DFT results

[DFT (LDA)] SnSiO4 (P63mc) (remark: doubtful: it includes the strain energy of another functional's geometry): ΔEf = -2.26 eV/atom
[PBE+D3(BJ)] SnCu4N4 (P-43m) (remark: doubtful: it includes the strain energy of another functional's geometry): ΔEf = 0.79 eV/atom
[DFT (LDA)] In2GaAlSb4 (P3m1), +2.4% biaxial strain in the (0001) plane: computed VBM–CBM gap = 0.00 eV
[GW (G0W0 from PBE)] sodium hexafluoroarsenate (Fm-3m): computed VBM–CBM gap = 10.80 eV
[DFT-PBE] hafnium titanate (P21/m): shortest Ti–neighbor distance in the first coordination shell = 1.750 Å, maximum first-shell bond length around titanium = 1.993 Å
[DFT-PBE] TaSbS5 (I4mm): DOS near EF (about ±0.2 eV) = 0.444 states/eV per atom
[DFT-PBEsol] BaSrZr2O6 (Amm2), +3% biaxial strain in the (100) plane: lattice constant a = 8.167 Å, b = 6.054 Å, unit-cell parameter c = 6.071 Å, density = 5.569 g cm⁻³, average nearest-neighbor distance = 2.179 Å, shortest O–neighbor distance in the first coordination shell = 2.040 Å
[RPBE] Al6CuIr (P-6m2), at p = 2.5 GPa: computed VBM–CBM gap = 0.00 eV
[r2SCAN+SOC] YCuCs2Br6 (Fm-3m): lowest q = 0 optical phonon frequency ν_opt (minus sign if imaginary) = 26.44 cm⁻¹
[DFT-r2SCAN] MoW7 (C2/m), under biaxial strain of -2.4% in the (001) plane (remark: doubtful): strain-induced change in total energy = 33.78 meV per atom
[CHGNet 0.3.0 (machine-learned potential)] indium sulphide (R-3) (remark: without LO-TO splitting): highest Γ-point phonon frequency = 228 cm⁻¹; vs measured: In2S3 (beta, I41/amd): highest zone-centre phonon 368 cm⁻¹ (300 K, Raman)
[DFT-PBE] manganese(II) telluride (P63/mmc), at p = 0.5 GPa (remark: doubtful): DOS near EF (about ±0.2 eV) = 0.341 states/eV per atom